DFT results

MACE-MPA-0 (machine-learned potential) run on KHS (potassium hydrosulfide) in P21/m, no. 11, (010) slab, 4.9 Å thick layer finished: E_surf = 0.24 J m-2
DFT (PBEsol) run on Ag4Al3GaSe4Te4 in C2, no. 5 finished: formation energy from the elements = -0.39 eV atom⁻¹
DFT (PBE) run on Si5C(100) in I-4m2, no. 119, H-terminated 3.6 Å slab finished: electron affinity (EA) = 3.39 eV
DFT (PBEsol) run on InGaAlAs3 in P3m1 finished: a-axis length = 4.109 Å, lattice constant c = 10.08 Å
r2SCAN+D3(BJ) run on InGaSSe in P3m1, sheet, 1 layer (remark: doubtful) finished: ionization potential (IP) = 6.06 eV
PET-OMAD-S (machine-learned potential) run on ordered Hf0.25Ti0.75Si in Pm, no. 6, Zr atom occupying a Hf lattice site (ZrHf), sublattice concentration 1/4 finished: ΔE_sub = -0.20 eV
PBEsol+U run on CuSe2O5 (copper diselenite) in P-1, no. 2 finished: largest atomic spin magnetic moment = 0.604 μ_B [experimental value: CuSe2O5 (C2/c): ordered moment = 0.52 μB (for Cu, at 6 K, by neutron diffraction, on a single crystal)]
HSEsol run on ordered SnS1.5Se0.5 in Pm, no. 6, nanosheet, thickness of 2 layers (remark: doubtful) finished: ionization potential (IP) = 6.71 eV
DFT (PBE) run on Fe2CoPt in Immm, (010) surface, 4.3 Å film finished: WF = 5.02 eV
HSE06 hybrid DFT run on HfS2 (hafnium disulfide) in P63/mmc, no. 194 finished: theoretical energy band gap = 0.71 eV [experimental value: HfS2 (P-3m1): band gap = 1.96 eV]
r2SCAN meta-GGA run on ZrTiPd2Si4 in Pm, no. 6, neutral Si vacancy defect (VSi) (site 2 of 4), 32 atoms/cell finished: density of states within about 0.4 eV of the Fermi energy = 0.456 states/eV per atom
MACE-MPA-0 (machine-learned potential) run on MoP2 in C2/m (remark: without LO-TO splitting) finished: maximum zone-center phonon frequency (no LO-TO splitting) = 332 1/cm
r2SCAN+SOC run on Th2Al(101) in I4/mcm, no. 140, 11.2 Å thick layer finished: WF = 3.17 eV
DFT (PBE) run on CdPtF6 in R-3, no. 148, neutral Pt vacancy defect (VPt), 32-atom cell, chemical potentials of the pure elements finished: defect formation energy = 9.44 eV
r2SCAN+rVV10 run on LiIrGa2, (110)-oriented slab, roughly 8 Å in thickness, outermost Li sites occupied by Cd finished: density of states within about 0.2 eV of the Fermi energy = 0.402 states/eV per atom
DFT-LDA run on ordered SnSe1.25S0.75 in Cm, no. 8, nanosheet, thickness of 2 layers (remark: doubtful) finished: ionization potential (IP) = 6.27 eV
r2SCAN meta-GGA run on Co2NiCu in Pmm2, no. 25 finished: density of states within about 0.4 eV of the Fermi energy = 0.874 states/eV per atom, spin polarization near the Fermi level = -67.56 %, largest atomic spin magnetic moment = 1.919 μ_B
vdW-DF run on rock salt zirconium nitride(001) in Fm-3m, no. 225, 13.8 Å thick layer (remark: doubtful: it includes the strain energy of another functional's geometry) finished: E_surf = 1.44 J m-2
r2SCAN meta-GGA run on Ti2N2O in Cc, no. 9 (remark: doubtful) finished: directionally averaged hole effective mass (harmonic mean) = 1.178 mₑ
PET-OMAD-S (machine-learned potential) run on CdGeN2 (cadmium germanium nitride) in P3m1, no. 156 finished: formation energy from the elements = 0.20 eV atom⁻¹
DFT-LDA run on ordered AlAs0.8Sb0.2 in R3m, no. 160, Hg atom occupying an Al lattice site (HgAl) (site 1 of 5), sublattice concentration 1/20 (remark: doubtful: it includes the strain energy of another functional's geometry) finished: ΔE_sub = 1.40 eV
HSE06 hybrid DFT run on ZrSnS2Se2 in Pm, no. 6, nanosheet, thickness of 2 layers (remark: doubtful) finished: electron affinity (EA) = 6.32 eV
PW91 run on ordered Ga1.5Al0.5O3 in R3, no. 146, Si atom occupying an Al lattice site (SiAl), sublattice concentration 1/4 (remark: doubtful: it includes the strain energy of another functional's geometry) finished: ΔE_sub = 2.96 eV
SevenNet-l3i5+D3(BJ) (machine-learned potential) run on Ag5O6I in R-3c, no. 167, neutral native O interstitial (O_i), 24-atom cell, chemical potentials of the pure elements finished: defect formation energy = 1.30 eV